Simulation summary

Formula & Space group & Theory & Volume [Å³/atom] & measured \\
\hline
Li3TaTe4 & No. 215 & r2SCAN+rVV10 & 34.6 & - \\
AuBSe2 & I-42d & HSE06+D3 & 18.1 & - \\
MgGa2GeN4 & No. 111 & r2SCAN meta-GGA & 11.5 & - \\
Ba6Mg19Al4 & No. 71 & r2SCAN meta-GGA & 28.4 & - \\
Ni2Sb & P4/nmm & r2SCAN meta-GGA & 14.3 & - \\
Ir2Mo3O12 & Pbcn & r2SCAN+U & 16.5 & - \\
OsZn2 & P63/mmc & r2SCAN meta-GGA & 14.0 & - \\
CaH2 & No. 136 & HSE06 hybrid DFT & 15.8 & CaH2 (Pnma): volume 12.23 Å³/atom (293 K, diffraction) \\
CdSe2 & No. 113 & r2SCAN+rVV10 & 25.5 & - \\
CaCu12Be5Ge6Se24 & No. 5 & HSE06 hybrid DFT & 21.1 & - \\
Cs2Mg2PtTiSb2O12 & No. 2 & r2SCAN meta-GGA & 15.7 & - \\
Ca5Ge2Te2 & No. 64 & r2SCANh & 28.1 & - \\
TlBa2NbO6 & No. 225 & r2SCAN meta-GGA & 15.0 & - \\
Cu3Te & No. 59 & r2SCAN meta-GGA & 17.1 & - \\
Li2CuPO4 & Cmcm & HSE06 hybrid DFT & 10.5 & - \\
LaAcN2 & No. 166 & r2SCAN+rVV10 & 19.7 & - \\